chalcopyrite silver gallium diselenide by HSE -> calculated min. direct gap 1.456 eV, median optical transition energy E_med 5.870 eV [expt.: band gap 1.83 eV]
rocksalt zinc(II) sulfide (Fm-3m), (001) plane strained biaxially by -2.4%, remaining dimensions unchanged by r²SCAN (remark: doubtful: the smearing may have much effect on the result) -> reflectance at 589 nm 26.98 %, index of refraction n for 589 nm light 3.161, optical constant k at λ = 589 nm 0.002 [expt.: unstrained ZnS (phase not stated): refractive index 2.36 (at 600 nm)]
intermetallic Ti2CuAl (Pmmm), biaxially strained by -1.5% in the (001) plane by GGA-PBEsol -> cell volume per atom 14 Å³ per atom
C2H7N3O2 (P-1), at 3 GPa by r²SCAN+D3(BJ) -> cell volume per atom 7 Å³ per atom [expt.: C2H7N3O2 (P-1) at ambient pressure: volume 7.98 Å³/atom (293 K, diffraction)]
NbCo3Ge2 (P4/mmm) by WC -> net magnetic moment μ 0.2 μB per atom
CoPdCu4Zn6 (I4/mmm) by HSE -> formation energy -0.1 eV atom⁻¹
CdGa4Sb4S (R3m), +2.4% [11-20] uniaxial strain, lateral dimensions fixed by r²SCAN -> elastic strain energy 4.697 meV/atom, σ (uniaxial, tension positive) 2.302 GPa
Cd4SnTe5 (R-3m) by PET-OMat-S (machine-learned potential) (remark: without LO-TO splitting) -> maximum zone-center phonon frequency (no LO-TO splitting) 130 cm-1
C3H9ClSi (P21/m), biaxially strained by +1% in the (100) plane by SG4 (remark: doubtful) -> reciprocal of the direction-averaged inverse hole effective mass 2.281 m_0
C4H5N3O2 (P1) by HSE06+D3(BJ) -> cell volume per atom 10 Å³ per atom [expt.: volume 9.69 Å³/atom (105 K, diffraction)]
K2InBiI6 (R3) by LDA (remark: doubtful: it includes the strain energy of another functional's geometry) -> formation energy -1.1 eV atom⁻¹
TiSn2S4Se2 (C2/m) by LDA (remark: doubtful: it includes the strain energy of another functional's geometry) -> formation energy -0.7 eV atom⁻¹
intermetallic Y2NiZn3 (Pmm2) by MACE-MPA-0 (machine-learned potential) -> bulk modulus B0 61 GPa
intermetallic TiOsFeAl (F-43m), biaxially strained by +3.6% in the (001) plane by r²SCAN (remark: doubtful: the cells may be in different spin or electronic states, so their differences needn't come from the stated change) -> net magnetic moment μ 0.4 μB per atom
C8H21NO4Se (P-1), using the C8H21NO4S cell parameters by HSE06+D3(BJ) -> calculated min. direct gap 6.017 eV
MnTe (manganese(II) telluride) (I4/m), using the NiTe cell parameters by GGA-PBEsol -> DOS within ~0.2 eV of EF 0.678 states/eV per atom, spin polarization around the Fermi energy 2.89 %, single-crystal elastic constant C11 26.31 GPa, single-crystal elastic constant C12 112.0 GPa, single-crystal elastic constant C13 78.68 GPa, single-crystal elastic constant C33 149.4 GPa
intermetallic Rh4Ir6NiRu (P-1) by HSE12s -> DOS within ~0.4 eV of EF 0.804 states/eV per atom
intermetallic ZrNiBi (Cmcm) by revTPSS -> DOS within ~0.2 eV of EF 0.598 states/eV per atom
intermetallic Fe4CoIn2 (R-3m), uniaxial [0001] strain of +0.75% by r²SCAN -> DOS within ~0.2 eV of EF 0.589 states/eV per atom, spin polarization around the Fermi energy -41.52 %, maximum site-projected spin moment 2.728 μ_B
intermetallic Nb2Cr4Mo3 (P-3m1) by SevenNet-0 (machine-learned potential) -> G_VRH 18.30 GPa, E_Hill 53.50 GPa, single-crystal elastic constant C11 256.6 GPa, single-crystal elastic constant C12 220.1 GPa, single-crystal elastic constant C13 222.4 GPa, single-crystal elastic constant C33 245.9 GPa
ScBr2I (P63/mmc), using the GaBr2I cell parameters by WC -> calculated E_gap 0.0 eV
Np (P4/nmm), +1% biaxial strain in the (001) plane by revTPSS -> calculated E_gap 0.0 eV [expt.: unstrained Np (β, P4/nmm): band gap 0 eV (metallic, no gap)]
SrGe2I6 (C2/m), biaxially strained by +2% in the (001) plane by rev-vdW-DF2 -> cell volume per atom 40 Å³ per atom
Nb6C (P-31m), on the lattice of Zr6C by PBEsol+DMFT -> calculated E_gap 0.0 eV